DFT results

- sodalite-type tetracalcium trialuminate, -3% biaxial strain in the (001) plane, other dimensions held: GGA-PBE average nearest-neighbor distance 1.854 Å, smallest first-neighbour distance of aluminum 1.749 Å, longest Al–X distance (X = first-shell neighbor) 1.751 Å
- PbCdF4 [No. 123]: LDA (remark: doubtful; without LO-TO splitting) top zone-centre optical mode 380 cm⁻¹
- GeSi2N4 [No. 9], -1% biaxial strain in the (001) plane: GFN1-xTB (tight binding) cell volume per atom 10.7 Å³/atom
- Hf3Zr2TiN6 [No. 12], +3.6% uniaxial strain along [001]: r²SCAN cell length a 9.974 Å, cell length b 4.478 Å, lattice parameter c 6.625 Å, volumetric mass density 10.10 g/cm3, average nearest-neighbor distance 2.224 Å, smallest first-neighbour distance of hafnium 2.202 Å
- SrNdZnTaO6 [No. 216]: MACE-MPA-0 (machine-learned potential) (remark: not the ground state; without LO-TO splitting) top zone-centre optical mode 838 cm⁻¹
- InP (indium phosphide) [No. 194]: GGA-PBEsol mean density of states in a window of roughly ±0.2 eV centred on E_F 0.349 states/eV per atom, average electron speed at the Fermi level 6.977 10⁵ m/s, energy difference ΔE with respect to the zincblende phase 243.0 meV atom⁻¹
- CoFe [Cmmm], +0.75% uniaxial strain along [001]: SevenNet-l3i5 (machine-learned potential) cell volume per atom 11.4 Å³/atom [experiment: unstrained CoFe (Pm-3m): volume 11.66 Å³/atom (diffraction)]
- ScInAl2N4 [I-4], +1.2% uniaxial strain along [001]: r²SCAN cell volume per atom 12.5 Å³/atom